Relaxed structures from a DFT study of Ca on Mo's site in MoSe2 (P63/mmc)

They can include metastable forms and reference structures, such as a clean host or a free molecule. Learned potentials proposed many of the starting structures, and made any amorphous part.

A periodic cell (CaMo17Se36, charge -2), relaxed in r2SCAN+rVV10:
54
Lattice="9.916 0 0 4.958 8.5875 0 0 0 13.0926" pbc="T T T"
Se 1.808 0.857 1.548
Se 8.093 0.856 1.538
Se 4.947 0.951 1.599
Se 3.308 3.823 1.633
Se 6.638 3.814 1.636
Se 9.911 4 1.556
Se 4.965 6.716 1.639
Se 8.296 6.694 1.577
Se 11.55 6.676 1.589
Mo 3.349 1.888 3.269
Mo 6.541 1.879 3.271
Ca 9.896 1.892 3.267
Mo 4.971 4.784 3.27
Mo 11.567 4.829 3.271
Mo 8.277 4.87 3.271
Mo 6.71 7.592 3.268
Mo 9.911 7.626 3.269
Mo 13.146 7.584 3.268
Se 4.947 0.949 4.941
Se 3.308 3.822 4.907
Se 6.638 3.813 4.903
Se 4.966 6.717 4.9
Se 11.553 6.675 4.949
Se 1.808 0.856 4.985
Se 8.097 0.855 4.998
Se 9.911 3.996 4.987
Se 8.295 6.695 4.962
Se 3.305 1.909 8.154
Se 6.61 1.907 8.154
Se 9.916 1.908 8.155
Se 4.958 4.772 8.154
Se 8.263 4.771 8.154
Se 11.568 4.771 8.152
Se 6.61 7.633 8.155
Se 9.917 7.636 8.156
Se 13.219 7.634 8.153
Mo 1.659 0.958 9.817
Mo 4.962 0.961 9.817
Mo 8.266 0.957 9.816
Mo 3.31 3.821 9.816
Mo 6.614 3.82 9.816
Mo 9.921 3.823 9.816
Mo 4.962 6.683 9.816
Mo 8.266 6.682 9.816
Mo 11.575 6.681 9.816
Se 3.304 1.907 11.481
Se 6.61 1.907 11.48
Se 9.915 1.908 11.478
Se 4.958 4.771 11.479
Se 8.262 4.77 11.477
Se 11.57 4.771 11.478
Se 6.61 7.634 11.479
Se 9.918 7.633 11.477
Se 13.22 7.633 11.479

A periodic cell (CaMo17Se36, charge -2, atomic moments summing to 1.7 μB), relaxed in r2SCAN+rVV10:
54
Lattice="9.916 0 0 4.958 8.5875 0 0 0 13.0926" pbc="T T T"
Se 1.819 0.854 1.532
Se 8.134 0.882 1.54
Se 9.913 4.021 1.535
Se 4.976 0.937 1.568
Se 6.624 3.813 1.638
Se 4.959 6.69 1.637
Se 8.287 6.697 1.579
Se 11.559 6.713 1.571
Se 3.26 3.792 1.655
Mo 3.391 1.821 3.27
Mo 6.542 1.868 3.269
Ca 9.932 1.918 3.269
Mo 4.945 4.762 3.27
Mo 8.248 4.867 3.271
Mo 11.536 4.891 3.269
Mo 6.68 7.571 3.269
Mo 9.924 7.642 3.27
Mo 13.158 7.593 3.271
Se 3.259 3.793 4.885
Se 6.624 3.813 4.901
Se 4.96 6.69 4.904
Se 1.821 0.853 5.005
Se 4.978 0.935 4.972
Se 8.135 0.88 4.999
Se 9.912 4.018 5.007
Se 8.287 6.697 4.961
Se 11.56 6.71 4.968
Se 3.305 1.908 8.154
Se 6.61 1.907 8.155
Se 9.916 1.909 8.154
Se 4.956 4.77 8.152
Se 8.261 4.769 8.154
Se 11.567 4.771 8.153
Se 6.608 7.632 8.155
Se 9.915 7.635 8.157
Se 13.221 7.635 8.152
Mo 1.658 0.957 9.816
Mo 4.962 0.96 9.817
Mo 8.268 0.958 9.816
Mo 3.31 3.821 9.816
Mo 6.612 3.82 9.816
Mo 9.92 3.823 9.816
Mo 4.96 6.681 9.816
Mo 8.264 6.681 9.816
Mo 11.575 6.682 9.815
Se 3.304 1.907 11.48
Se 6.612 1.907 11.48
Se 9.916 1.908 11.478
Se 4.957 4.769 11.48
Se 8.261 4.769 11.476
Se 11.569 4.771 11.477
Se 6.608 7.632 11.478
Se 9.916 7.631 11.475
Se 13.221 7.633 11.477

A periodic cell (CaMo17Se36), relaxed in r2SCAN+rVV10 with forces of up to 0.16 eV/Å left:
54
Lattice="9.916 0 0 4.958 8.5875 0 0 0 13.0926" pbc="T T T"
Se 1.846 0.814 1.55
Se 4.985 0.934 1.588
Se 8.139 0.88 1.556
Se 6.61 3.818 1.637
Se 9.896 4.064 1.554
Se 4.957 6.675 1.636
Se 8.294 6.697 1.555
Se 11.565 6.719 1.588
Se 3.226 3.774 1.672
Mo 3.387 1.793 3.286
Mo 6.559 1.877 3.279
Ca 9.943 1.927 3.259
Mo 4.93 4.75 3.281
Mo 8.205 4.896 3.281
Mo 11.51 4.903 3.285
Mo 6.69 7.519 3.276
Mo 9.921 7.637 3.282
Mo 13.175 7.599 3.281
Se 3.23 3.775 4.896
Se 6.61 3.815 4.923
Se 4.96 6.675 4.923
Se 1.841 0.822 5
Se 4.992 0.933 4.976
Se 8.149 0.886 4.996
Se 9.896 4.045 5.001
Se 8.293 6.698 5.009
Se 11.566 6.72 4.977
Se 3.306 1.905 8.156
Se 6.61 1.907 8.157
Se 9.917 1.907 8.156
Se 4.954 4.768 8.156
Se 8.259 4.769 8.156
Se 11.568 4.771 8.154
Se 6.609 7.632 8.16
Se 9.917 7.635 8.159
Se 13.22 7.633 8.156
Mo 1.658 0.957 9.816
Mo 4.963 0.96 9.815
Mo 8.269 0.959 9.815
Mo 3.308 3.819 9.814
Mo 6.612 3.82 9.815
Mo 9.92 3.823 9.812
Mo 4.96 6.681 9.813
Mo 8.266 6.682 9.814
Mo 11.575 6.682 9.814
Se 3.305 1.907 11.474
Se 6.611 1.907 11.473
Se 9.915 1.91 11.473
Se 4.953 4.768 11.473
Se 8.261 4.77 11.469
Se 11.567 4.772 11.472
Se 6.607 7.631 11.472
Se 9.918 7.632 11.47
Se 13.22 7.633 11.472

A periodic cell (CaMo17Se36, atomic moments summing to 1.7 μB), relaxed in r2SCAN+rVV10 with forces of up to 0.14 eV/Å left:
54
Lattice="9.916 0 0 4.958 8.5875 0 0 0 13.0926" pbc="T T T"
Se 1.814 0.848 1.546
Se 8.109 0.865 1.539
Se 9.905 4.017 1.55
Se 4.96 0.943 1.595
Se 3.295 3.813 1.635
Se 6.634 3.813 1.634
Se 4.963 6.705 1.633
Se 8.291 6.696 1.566
Se 11.553 6.69 1.589
Mo 3.354 1.863 3.27
Mo 6.55 1.871 3.273
Ca 9.911 1.904 3.273
Mo 4.963 4.774 3.271
Mo 11.554 4.84 3.271
Mo 8.266 4.873 3.273
Mo 6.701 7.583 3.269
Mo 9.912 7.631 3.27
Mo 13.152 7.597 3.268
Se 4.959 0.941 4.946
Se 3.295 3.813 4.905
Se 6.634 3.813 4.909
Se 4.963 6.705 4.906
Se 1.817 0.847 4.994
Se 8.108 0.864 5.003
Se 9.906 4.017 4.994
Se 8.29 6.697 4.975
Se 11.555 6.69 4.951
Se 3.306 1.906 8.158
Se 6.609 1.906 8.157
Se 9.916 1.906 8.157
Se 4.957 4.77 8.158
Se 8.262 4.77 8.157
Se 11.568 4.77 8.156
Se 6.61 7.632 8.16
Se 9.916 7.634 8.16
Se 13.22 7.633 8.157
Mo 1.658 0.958 9.817
Mo 4.962 0.96 9.815
Mo 8.267 0.958 9.815
Mo 3.309 3.821 9.815
Mo 6.615 3.821 9.814
Mo 9.921 3.822 9.813
Mo 4.962 6.684 9.816
Mo 8.266 6.682 9.815
Mo 11.574 6.683 9.815
Se 3.304 1.908 11.475
Se 6.61 1.908 11.473
Se 9.915 1.909 11.473
Se 4.957 4.771 11.472
Se 8.262 4.771 11.47
Se 11.567 4.772 11.472
Se 6.61 7.633 11.474
Se 9.916 7.633 11.471
Se 13.219 7.634 11.473

A periodic cell (CaMo17Se36, charge -1, atomic moments summing to 0.9 μB), relaxed in r2SCAN+rVV10 with forces of up to 0.17 eV/Å left:
54
Lattice="9.916 0 0 4.958 8.5875 0 0 0 13.0926" pbc="T T T"
Se 1.827 0.839 1.544
Se 8.115 0.87 1.544
Se 4.965 0.944 1.588
Se 3.277 3.804 1.645
Se 6.628 3.815 1.633
Se 9.905 4.027 1.552
Se 4.962 6.703 1.634
Se 8.296 6.695 1.559
Se 11.555 6.697 1.583
Mo 3.371 1.847 3.269
Mo 6.549 1.879 3.271
Ca 9.916 1.903 3.269
Mo 4.955 4.772 3.27
Mo 8.244 4.883 3.272
Mo 11.542 4.865 3.27
Mo 6.705 7.558 3.267
Mo 9.912 7.631 3.27
Mo 13.157 7.594 3.269
Se 3.277 3.804 4.895
Se 6.627 3.814 4.908
Se 4.964 6.704 4.904
Se 1.829 0.839 4.99
Se 4.966 0.941 4.952
Se 8.117 0.868 4.995
Se 9.905 4.024 4.991
Se 8.294 6.697 4.98
Se 11.557 6.695 4.955
Se 3.305 1.908 8.156
Se 6.61 1.908 8.156
Se 9.916 1.907 8.156
Se 4.956 4.77 8.156
Se 8.261 4.77 8.156
Se 11.568 4.771 8.155
Se 6.609 7.633 8.159
Se 9.917 7.635 8.159
Se 13.22 7.634 8.156
Mo 1.658 0.958 9.817
Mo 4.962 0.961 9.816
Mo 8.267 0.958 9.816
Mo 3.309 3.82 9.816
Mo 6.613 3.821 9.816
Mo 9.92 3.822 9.815
Mo 4.961 6.683 9.816
Mo 8.266 6.682 9.816
Mo 11.575 6.682 9.816
Se 3.305 1.908 11.478
Se 6.61 1.907 11.477
Se 9.915 1.909 11.476
Se 4.956 4.77 11.476
Se 8.262 4.77 11.473
Se 11.569 4.771 11.476
Se 6.609 7.632 11.476
Se 9.918 7.633 11.474
Se 13.22 7.633 11.476

A periodic cell (CaMo17Se36, charge -1, atomic moments summing to 2.5 μB), relaxed in r2SCAN+rVV10:
54
Lattice="9.916 0 0 4.958 8.5875 0 0 0 13.0926" pbc="T T T"
Se 1.807 0.86 1.533
Se 8.123 0.874 1.53
Se 9.911 4.007 1.534
Se 4.965 0.939 1.585
Se 3.286 3.808 1.639
Se 6.63 3.813 1.636
Se 4.962 6.7 1.638
Se 8.286 6.696 1.576
Se 11.556 6.699 1.583
Mo 3.365 1.854 3.27
Mo 6.546 1.866 3.269
Ca 9.917 1.909 3.269
Mo 4.955 4.769 3.27
Mo 8.268 4.861 3.27
Mo 11.551 4.852 3.27
Mo 6.691 7.592 3.27
Mo 9.917 7.635 3.27
Mo 13.149 7.599 3.27
Se 3.287 3.808 4.901
Se 6.63 3.813 4.903
Se 4.962 6.7 4.903
Se 1.809 0.858 5.006
Se 4.966 0.938 4.955
Se 8.124 0.873 5.009
Se 9.911 4.004 5.006
Se 8.287 6.694 4.963
Se 11.556 6.697 4.957
Se 3.305 1.907 8.157
Se 6.61 1.907 8.157
Se 9.916 1.907 8.156
Se 4.957 4.771 8.155
Se 8.262 4.77 8.156
Se 11.568 4.77 8.155
Se 6.609 7.633 8.158
Se 9.915 7.633 8.159
Se 13.221 7.634 8.155
Mo 1.658 0.958 9.816
Mo 4.962 0.96 9.816
Mo 8.268 0.958 9.816
Mo 3.31 3.821 9.816
Mo 6.613 3.821 9.815
Mo 9.92 3.822 9.815
Mo 4.961 6.682 9.816
Mo 8.265 6.682 9.816
Mo 11.575 6.683 9.815
Se 3.304 1.908 11.477
Se 6.612 1.908 11.477
Se 9.916 1.908 11.476
Se 4.957 4.77 11.477
Se 8.261 4.77 11.474
Se 11.568 4.771 11.475
Se 6.609 7.632 11.476
Se 9.915 7.632 11.473
Se 13.22 7.633 11.475

A periodic cell (CaMo17Se36, charge -4), relaxed in r2SCAN+rVV10:
54
Lattice="9.916 0 0 4.958 8.5875 0 0 0 13.0926" pbc="T T T"
Se 1.804 0.878 1.535
Se 8.137 0.883 1.522
Se 9.927 3.995 1.534
Se 4.979 0.945 1.57
Se 6.637 3.818 1.637
Se 4.974 6.703 1.646
Se 8.291 6.7 1.601
Se 11.572 6.709 1.577
Se 3.294 3.81 1.651
Mo 3.392 1.849 3.273
Mo 6.543 1.875 3.268
Ca 9.917 1.905 3.276
Mo 4.968 4.776 3.272
Mo 8.282 4.852 3.27
Mo 11.559 4.873 3.272
Mo 6.687 7.605 3.277
Mo 9.935 7.646 3.273
Mo 13.163 7.589 3.276
Se 3.294 3.811 4.894
Se 6.641 3.817 4.897
Se 4.972 6.698 4.91
Se 8.293 6.697 4.946
Se 1.811 0.877 5.015
Se 4.984 0.945 4.973
Se 8.139 0.881 5.02
Se 9.927 3.99 5.01
Se 11.571 6.704 4.969
Se 4.972 4.781 8.143
Se 13.235 7.646 8.146
Se 3.319 1.915 8.153
Se 6.625 1.913 8.152
Se 9.93 1.919 8.153
Se 8.273 4.776 8.152
Se 11.581 4.778 8.152
Se 6.618 7.636 8.152
Se 9.929 7.643 8.152
Mo 1.672 0.961 9.816
Mo 4.975 0.968 9.821
Mo 8.281 0.966 9.818
Mo 3.328 3.83 9.819
Mo 6.62 3.825 9.818
Mo 9.931 3.833 9.822
Mo 4.97 6.686 9.819
Mo 8.276 6.689 9.819
Mo 11.588 6.69 9.817
Se 3.317 1.915 11.487
Se 6.628 1.913 11.492
Se 9.931 1.916 11.485
Se 4.974 4.778 11.495
Se 8.268 4.777 11.485
Se 11.583 4.78 11.484
Se 6.62 7.64 11.486
Se 9.93 7.64 11.485
Se 13.233 7.644 11.485

A periodic cell (CaMo17Se36, charge -3, atomic moments summing to 0.8 μB), relaxed in r2SCAN+rVV10:
54
Lattice="9.916 0 0 4.958 8.5875 0 0 0 13.0926" pbc="T T T"
Se 1.808 0.867 1.543
Se 8.126 0.869 1.538
Se 9.925 3.985 1.547
Se 4.966 0.946 1.587
Se 3.31 3.814 1.64
Se 6.646 3.812 1.639
Se 4.975 6.708 1.645
Se 8.3 6.692 1.587
Se 11.566 6.683 1.585
Mo 3.375 1.872 3.272
Mo 6.549 1.872 3.271
Ca 9.916 1.894 3.282
Mo 4.976 4.776 3.272
Mo 11.573 4.84 3.272
Mo 8.286 4.859 3.272
Mo 6.708 7.594 3.273
Mo 9.925 7.629 3.271
Mo 13.157 7.585 3.272
Se 3.309 3.814 4.904
Se 6.646 3.811 4.901
Se 4.976 6.707 4.903
Se 1.82 0.862 5.009
Se 4.969 0.943 4.955
Se 8.12 0.862 5.013
Se 9.925 3.99 5.005
Se 8.302 6.692 4.955
Se 11.566 6.682 4.957
Se 3.306 1.909 8.149
Se 6.611 1.907 8.149
Se 9.916 1.91 8.15
Se 4.958 4.773 8.146
Se 8.262 4.771 8.149
Se 11.568 4.771 8.148
Se 6.608 7.632 8.15
Se 13.221 7.636 8.147
Se 9.916 7.636 8.151
Mo 1.659 0.957 9.813
Mo 4.962 0.962 9.815
Mo 8.267 0.958 9.814
Mo 3.311 3.821 9.814
Mo 6.612 3.82 9.814
Mo 9.92 3.824 9.815
Mo 4.961 6.682 9.814
Mo 8.264 6.682 9.814
Mo 11.575 6.682 9.813
Se 3.304 1.907 11.481
Se 6.613 1.906 11.482
Se 9.916 1.908 11.477
Se 4.959 4.771 11.482
Se 8.261 4.77 11.478
Se 11.569 4.771 11.478
Se 6.609 7.635 11.479
Se 9.917 7.633 11.477
Se 13.22 7.635 11.479

A periodic cell (CaMo37Se76, charge -2, atomic moments summing to 1.7 μB), relaxed in r2SCAN+rVV10:
114
Lattice="-11.5687 -8.5875 0 -13.2214 5.725 0 -6.6107 0 -13.0926" pbc="T T T"
Se -16.336 -7.748 -11.549
Se -24.759 -4.794 -11.484
Se -21.461 -4.793 -11.456
Se -18.184 -4.547 -11.546
Se -26.361 -1.957 -11.501
Se -9.99 -1.963 -11.485
Se -23.113 -1.92 -11.479
Se -13.264 -1.945 -11.483
Se -19.851 -1.83 -11.487
Se -16.531 -1.816 -11.502
Se -8.446 0.846 -11.53
Se -24.829 0.924 -11.482
Se -11.643 0.916 -11.485
Se -21.51 0.979 -11.482
Se -18.2 0.996 -11.481
Se -14.882 0.952 -11.491
Se -19.847 3.85 -11.456
Se -16.475 3.771 -11.491
Se -14.945 -4.812 -11.432
Mo -14.756 -6.787 -9.819
Ca -18.167 -6.675 -9.82
Mo -26.398 -3.849 -9.819
Mo -23.121 -3.831 -9.82
Mo -13.258 -3.847 -9.819
Mo -19.86 -3.704 -9.82
Mo -16.562 -3.66 -9.819
Mo -24.766 -0.98 -9.819
Mo -11.63 -0.993 -9.819
Mo -8.369 -1.015 -9.82
Mo -21.493 -0.914 -9.819
Mo -18.187 -0.898 -9.82
Mo -14.883 -0.935 -9.819
Mo -23.191 1.878 -9.819
Mo -19.858 1.933 -9.82
Mo -16.513 1.895 -9.82
Mo -13.252 1.891 -9.819
Mo -10.014 1.85 -9.82
Mo -18.096 4.688 -9.82
Se -21.46 -4.792 -8.184
Se -14.945 -4.812 -8.206
Se -11.607 -4.801 -8.157
Se -9.989 -1.963 -8.153
Se -23.113 -1.92 -8.16
Se -13.264 -1.945 -8.156
Se -19.851 -1.83 -8.153
Se -11.642 0.916 -8.154
Se -21.51 0.979 -8.157
Se -18.2 0.996 -8.158
Se -19.847 3.85 -8.184
Se -13.19 3.794 -8.155
Se -16.336 -7.748 -8.09
Se -18.184 -4.547 -8.094
Se -26.36 -1.957 -8.137
Se -16.532 -1.816 -8.137
Se -8.444 0.847 -8.109
Se -14.882 0.952 -8.148
Se -16.475 3.771 -8.147
Se -18.178 -6.679 -4.944
Se -14.869 -6.678 -4.934
Se -11.567 -6.679 -4.925
Se -23.137 -3.814 -4.932
Se -19.835 -3.815 -4.936
Se -16.523 -3.815 -4.937
Se -13.22 -3.819 -4.932
Se -9.918 -3.818 -4.931
Se -21.486 -0.955 -4.931
Se -18.179 -0.954 -4.934
Se -14.872 -0.953 -4.932
Se -11.568 -0.954 -4.934
Se -8.262 -0.957 -4.937
Se -4.958 -0.956 -4.936
Se -19.832 1.909 -4.935
Se -16.527 1.909 -4.932
Se -13.222 1.91 -4.933
Se -9.918 1.911 -4.937
Se -14.874 4.773 -4.931
Mo -13.221 -7.633 -3.266
Mo -21.485 -4.769 -3.272
Mo -18.178 -4.769 -3.28
Mo -14.873 -4.77 -3.272
Mo -11.568 -4.77 -3.266
Mo -8.262 -4.77 -3.274
Mo -23.135 -1.908 -3.266
Mo -19.831 -1.907 -3.273
Mo -16.525 -1.908 -3.274
Mo -13.22 -1.909 -3.272
Mo -9.915 -1.907 -3.274
Mo -6.609 -1.909 -3.273
Mo -18.179 0.955 -3.273
Mo -14.873 0.956 -3.272
Mo -11.568 0.955 -3.274
Mo -8.262 0.955 -3.281
Mo -4.956 0.954 -3.279
Mo -16.526 3.817 -3.272
Mo -13.22 3.817 -3.273
Se -14.877 -6.678 -1.611
Se -11.568 -6.679 -1.601
Se -23.138 -3.819 -1.609
Se -19.83 -3.817 -1.615
Se -16.527 -3.817 -1.613
Se -13.223 -3.815 -1.609
Se -9.912 -3.814 -1.61
Se -6.612 -3.817 -1.611
Se -21.481 -0.952 -1.609
Se -18.178 -0.954 -1.614
Se -14.874 -0.954 -1.613
Se -11.568 -0.953 -1.613
Se -8.262 -0.951 -1.616
Se -4.958 -0.952 -1.613
Se -16.527 1.909 -1.613
Se -13.22 1.91 -1.611
Se -9.914 1.907 -1.616
Se -6.611 1.91 -1.621
Se -14.874 4.769 -1.609

A periodic cell (CaMo37Se76, atomic moments summing to 1.7 μB), relaxed in r2SCAN+rVV10:
114
Lattice="-11.5687 -8.5875 0 -13.2214 5.725 0 -6.6107 0 -13.0926" pbc="T T T"
Se -16.314 -7.749 -11.532
Se -24.74 -4.779 -11.486
Se -18.177 -4.523 -11.529
Se -9.994 -1.971 -11.493
Se -26.344 -1.944 -11.494
Se -23.099 -1.911 -11.483
Se -13.252 -1.939 -11.485
Se -19.844 -1.799 -11.494
Se -16.514 -1.81 -11.495
Se -8.47 0.835 -11.528
Se -24.811 0.929 -11.483
Se -11.654 0.919 -11.495
Se -21.493 0.991 -11.484
Se -18.189 1.003 -11.486
Se -14.87 0.959 -11.491
Se -16.447 3.764 -11.494
Se -21.432 -4.79 -11.446
Se -14.916 -4.796 -11.446
Se -19.831 3.872 -11.448
Mo -14.747 -6.757 -9.818
Ca -18.174 -6.678 -9.818
Mo -26.382 -3.845 -9.818
Mo -23.099 -3.819 -9.818
Mo -13.241 -3.841 -9.818
Mo -19.818 -3.661 -9.818
Mo -16.531 -3.667 -9.817
Mo -24.746 -0.972 -9.818
Mo -11.621 -0.986 -9.819
Mo -8.393 -1.021 -9.82
Mo -21.486 -0.905 -9.818
Mo -18.18 -0.885 -9.818
Mo -14.867 -0.927 -9.819
Mo -10.035 1.832 -9.819
Mo -23.173 1.883 -9.819
Mo -19.84 1.944 -9.819
Mo -16.507 1.896 -9.819
Mo -13.239 1.906 -9.819
Mo -18.048 4.708 -9.818
Se -21.432 -4.791 -8.19
Se -14.915 -4.797 -8.19
Se -11.589 -4.796 -8.154
Se -23.099 -1.911 -8.153
Se -13.251 -1.938 -8.152
Se -21.493 0.991 -8.153
Se -18.188 1.004 -8.151
Se -13.171 3.808 -8.151
Se -19.832 3.872 -8.19
Se -16.313 -7.75 -8.105
Se -18.177 -4.524 -8.107
Se -9.994 -1.97 -8.145
Se -26.344 -1.944 -8.143
Se -19.844 -1.799 -8.143
Se -16.513 -1.809 -8.142
Se -8.47 0.835 -8.11
Se -11.654 0.918 -8.143
Se -14.869 0.958 -8.147
Se -16.446 3.764 -8.143
Se -18.179 -6.679 -4.943
Se -14.869 -6.679 -4.932
Se -11.568 -6.679 -4.923
Se -23.136 -3.814 -4.93
Se -19.834 -3.814 -4.935
Se -16.523 -3.815 -4.934
Se -13.22 -3.818 -4.929
Se -9.918 -3.818 -4.928
Se -21.486 -0.954 -4.929
Se -18.178 -0.954 -4.932
Se -14.872 -0.954 -4.93
Se -11.569 -0.953 -4.931
Se -8.264 -0.957 -4.935
Se -4.958 -0.958 -4.935
Se -19.832 1.91 -4.933
Se -16.526 1.908 -4.931
Se -13.222 1.91 -4.93
Se -9.92 1.91 -4.935
Se -14.874 4.773 -4.929
Mo -13.221 -7.633 -3.266
Mo -21.484 -4.769 -3.274
Mo -18.177 -4.769 -3.279
Mo -14.873 -4.771 -3.272
Mo -11.568 -4.77 -3.265
Mo -8.261 -4.77 -3.273
Mo -23.135 -1.908 -3.266
Mo -19.831 -1.907 -3.273
Mo -16.525 -1.908 -3.273
Mo -13.221 -1.908 -3.272
Mo -9.915 -1.907 -3.272
Mo -6.61 -1.908 -3.273
Mo -18.179 0.955 -3.274
Mo -14.874 0.955 -3.271
Mo -11.569 0.956 -3.271
Mo -8.263 0.955 -3.28
Mo -4.957 0.954 -3.279
Mo -16.526 3.817 -3.272
Mo -13.22 3.818 -3.272
Se -14.879 -6.679 -1.613
Se -11.568 -6.679 -1.602
Se -23.136 -3.819 -1.61
Se -19.83 -3.817 -1.616
Se -16.526 -3.818 -1.615
Se -13.224 -3.815 -1.61
Se -9.913 -3.815 -1.61
Se -6.611 -3.817 -1.613
Se -21.481 -0.952 -1.611
Se -18.178 -0.954 -1.614
Se -14.874 -0.954 -1.613
Se -11.568 -0.954 -1.613
Se -8.262 -0.952 -1.617
Se -4.958 -0.952 -1.616
Se -16.528 1.908 -1.614
Se -13.222 1.911 -1.612
Se -9.914 1.908 -1.617
Se -6.611 1.909 -1.622
Se -14.875 4.768 -1.61

A periodic cell (CaMo37Se76, charge -1, atomic moments summing to 2.5 μB), relaxed in r2SCAN+rVV10:
114
Lattice="-11.5687 -8.5875 0 -13.2214 5.725 0 -6.6107 0 -13.0926" pbc="T T T"
Se -16.334 -7.74 -11.546
Se -24.745 -4.781 -11.485
Se -18.178 -4.543 -11.547
Se -9.986 -1.96 -11.494
Se -26.356 -1.944 -11.496
Se -23.101 -1.911 -11.483
Se -13.251 -1.936 -11.485
Se -19.84 -1.813 -11.496
Se -16.52 -1.821 -11.496
Se -8.451 0.844 -11.546
Se -24.81 0.931 -11.483
Se -11.641 0.92 -11.497
Se -21.494 0.989 -11.483
Se -18.186 1 -11.485
Se -14.87 0.958 -11.491
Se -16.454 3.773 -11.497
Se -21.437 -4.789 -11.447
Se -14.916 -4.796 -11.446
Se -19.833 3.868 -11.447
Mo -14.755 -6.754 -9.82
Ca -18.179 -6.674 -9.816
Mo -26.388 -3.842 -9.82
Mo -23.106 -3.819 -9.82
Mo -13.239 -3.838 -9.82
Mo -19.823 -3.673 -9.82
Mo -16.531 -3.676 -9.819
Mo -24.752 -0.973 -9.82
Mo -11.617 -0.982 -9.82
Mo -8.383 -1.016 -9.82
Mo -21.483 -0.907 -9.82
Mo -18.18 -0.892 -9.82
Mo -14.872 -0.93 -9.82
Mo -10.028 1.84 -9.82
Mo -23.173 1.888 -9.82
Mo -19.84 1.938 -9.82
Mo -16.506 1.9 -9.82
Mo -13.236 1.901 -9.82
Mo -18.057 4.709 -9.819
Se -21.437 -4.789 -8.192
Se -14.915 -4.796 -8.193
Se -11.589 -4.795 -8.157
Se -23.101 -1.911 -8.157
Se -13.25 -1.935 -8.156
Se -21.494 0.989 -8.156
Se -18.186 1 -8.155
Se -13.176 3.806 -8.155
Se -19.834 3.867 -8.191
Se -16.33 -7.742 -8.091
Se -18.178 -4.54 -8.089
Se -9.987 -1.96 -8.147
Se -26.355 -1.943 -8.144
Se -19.84 -1.812 -8.144
Se -16.519 -1.82 -8.143
Se -8.454 0.844 -8.091
Se -11.641 0.92 -8.144
Se -14.87 0.958 -8.15
Se -16.453 3.773 -8.142
Se -18.179 -6.679 -4.943
Se -14.87 -6.678 -4.933
Se -11.568 -6.679 -4.926
Se -23.136 -3.815 -4.932
Se -19.835 -3.815 -4.935
Se -16.523 -3.815 -4.935
Se -13.22 -3.818 -4.931
Se -9.918 -3.817 -4.93
Se -21.486 -0.954 -4.931
Se -18.179 -0.954 -4.932
Se -14.873 -0.954 -4.931
Se -11.569 -0.954 -4.933
Se -8.262 -0.957 -4.935
Se -4.958 -0.957 -4.935
Se -19.831 1.909 -4.934
Se -16.527 1.908 -4.932
Se -13.222 1.909 -4.932
Se -9.918 1.911 -4.935
Se -14.874 4.773 -4.931
Mo -13.221 -7.633 -3.267
Mo -21.485 -4.769 -3.272
Mo -18.178 -4.769 -3.279
Mo -14.873 -4.77 -3.273
Mo -11.568 -4.77 -3.267
Mo -8.261 -4.77 -3.274
Mo -23.136 -1.908 -3.267
Mo -19.831 -1.907 -3.273
Mo -16.525 -1.908 -3.273
Mo -13.22 -1.908 -3.272
Mo -9.915 -1.907 -3.273
Mo -6.609 -1.909 -3.272
Mo -18.179 0.955 -3.273
Mo -14.873 0.955 -3.272
Mo -11.569 0.955 -3.273
Mo -8.262 0.954 -3.28
Mo -4.957 0.955 -3.279
Mo -16.526 3.817 -3.273
Mo -13.22 3.817 -3.274
Se -14.877 -6.678 -1.613
Se -11.568 -6.679 -1.603
Se -23.138 -3.819 -1.61
Se -19.83 -3.817 -1.615
Se -16.527 -3.817 -1.614
Se -13.223 -3.815 -1.61
Se -9.912 -3.815 -1.611
Se -6.611 -3.818 -1.612
Se -21.481 -0.952 -1.611
Se -18.178 -0.954 -1.614
Se -14.874 -0.953 -1.614
Se -11.568 -0.953 -1.613
Se -8.262 -0.952 -1.616
Se -4.957 -0.952 -1.615
Se -16.527 1.908 -1.614
Se -13.221 1.91 -1.612
Se -9.914 1.907 -1.616
Se -6.611 1.909 -1.621
Se -14.873 4.768 -1.611
